As measured, YOCl (P4/nmm) has a volume of 16.75 Å³/atom (diffraction). rhombohedral YOCl was studied in rev-vdW-DF2, where its mean atomic volume equals 19.2 Å³ per atom.
triclinic C12H12Br12 (No. 2) was studied in optPBE-vdW (remark: doubtful), where its harmonic average of the effective mass of holes over crystal directions equals 3.182 m₀.
Within hybrid DFT (HSE06), tetragonal MnAc2O4 (No. 139) is found to have a calculated band gap E_g of 0.00 eV.
Hf2ZrTiN4 (C2/m) was studied in DFT (r2SCAN), where its DOS near E_F (about ±0.2 eV) equals 0.356 states/eV per atom.
Within PET-OMat-S (machine-learned potential), rhombohedral In2Al3BN6 (No. 146) is found to have a shear modulus (VRH average) of 78.95 GPa, an isotropic Young's modulus in the Voigt–Reuss–Hill (VRH) scheme of 201.2 GPa, an elastic stiffness c11 of 324.0 GPa, an elastic stiffness c12 of 111.7 GPa, an elastic stiffness c13 of 71.91 GPa and an elastic stiffness c33 of 216.0 GPa.
Within DFT (PBEsol), PbSn4Se5 (R-3m) is found to have a calculated band gap E_g of 0.00 eV.
Within DFT (r2SCAN), orthorhombic Cs2Au2HfSe4 (No. 21) is found to have an incompressibility of 27 GPa.
Within DFT (PBEsol), cubic CoPt3 (No. 221) (+1% [001] uniaxial strain, lateral dimensions fixed) is found to have a mean distance to the closest neighbouring atom of 2.707 Å, a min. Co–1NN distance of 2.707 Å and a maximum first-shell bond length around cobalt of 2.721 Å.
Measurements on unstrained NpS (Fm-3m) find an ordered moment of 0.7 μB (for Np). Within HSE06+SOC, B1 NpS (ε_biax = +2.4% in the (001) plane) is found to have a largest local magnetic moment (spin contribution) of 3.364 μB and a largest orbital moment magnitude on any atom of 5.111 μB.
Within DFT (PBEsol), orthorhombic Co5CuTi6 (No. 65) is found to have a net magnetization of 0.24 μ_B/atom.
Within SCAN0, orthorhombic Tl2BiSbO8 (No. 71) is found to have a calculated minimum direct band gap of 1.056 eV.
tetragonal Pb3SeTe2 (No. 139) was studied in revTPSS, where its mean atomic volume equals 32.7 Å³ per atom.
Within r2SCAN+rVV10, Ru2CoNiAl4 (P4mm) is found to have a DOS near E_F (about ±0.2 eV) of 0.520 states/eV per atom.
tetragonal V3Pd2Pt (No. 123) (under uniaxial strain of +1.6% in the [110] direction) was studied in hybrid DFT (HSE06), where its mean atomic volume equals 13.8 Å³ per atom.
tetragonal Cs2Cd2SbBi (No. 99) was studied in HSE12, where its calculated band gap E_g equals 0.00 eV.
beta-Al2TiO5 (Cmcm) was studied in MACE-MPA-0 (machine-learned potential), where its incompressibility equals 177 GPa.
Measurements on MgS (Fm-3m) find a formation enthalpy of -346 kJ/mol (298.15 K). B1 MgS was studied in DFT (r2SCAN), where its ΔH_f equals -1.70 eV atom⁻¹.
Cs4Au2SbP (Amm2) was studied in rSCAN, where its m_e* equals 0.48 m₀.
Within PET-OMat-S (machine-learned potential), ZrCu4Ga (F-43m) is found to have a lowest zone-center optical phonon frequency (negative if imaginary) of 76.62 cm-1.
Within EAM (force field), CoCu5 (P2/m) is found to have an incompressibility of 134 GPa.
monoclinic InB3P3As (No. 8) (ε_biax = -0.5% in the (001) plane) was studied in PET-OMat-S (machine-learned potential), where its mean atomic volume equals 15.5 Å³ per atom.
cubic MnCu3Te4 (No. 215) was studied in DFT (r2SCAN) (remark: doubtful), where its lowest zone-center optical phonon frequency (negative if imaginary) equals 62.75 cm-1.
Measurements on HfPt3 (P63/mmc) find a volume of 15.83 Å³/atom (diffraction). Cu3Au-type HfPt3 was studied in HSE12s, where its mean atomic volume equals 16.0 Å³ per atom.
Within DFT (LDA), monoclinic Nb2TaSiGe5 (No. 5) (ε_biax = +1.2% in the (001) plane) is found to have a DOS near E_F (about ±0.2 eV) of 0.385 states/eV per atom.
Within rev-vdW-DF2, rhombohedral PbSrSbBr (No. 160) is found to have a k at 193 nm of 1.407.
rhombohedral Hf6NO (No. 148) (under an applied pressure of 1.5 GPa) was studied in DFT (r2SCAN), where its mean atomic volume equals 17.1 Å³ per atom.
In experiments on Nb2O5 (phase not stated), the band gap is 3.4 eV (n-type). Within DFT (PBEsol), N-Nb2O5 (ε_biax = +3% in the (100) plane) is found to have a calculated band gap E_g of 1.36 eV.
Within hybrid DFT (HSE06), Sr4Ni3As (Pmm2) is found to have a mean atomic volume of 26.7 Å³ per atom.
rhombohedral VTe2 (No. 160) was studied in LDA (VWN), where its Fermi-surface average of v_F equals 2.138 10⁵ m/s.
Within DD-PBE0, CsBrF6 (R-3m) (+3% uniaxial strain along [0001]) is found to have a calculated band gap E_g of 7.71 eV.
Within DFT (PBEsol), tetragonal Sc5Co4In (No. 123) (remark: doubtful) is found to have a DOS near E_F (about ±0.2 eV) of 0.492 states/eV per atom and a spin polarization near the Fermi level of 29.07 %.
VOBr2 (Immm) (spins alternating (001) planes) was studied in r2SCAN+D3(BJ), where its net magnetization equals 0.00 μ_B/atom.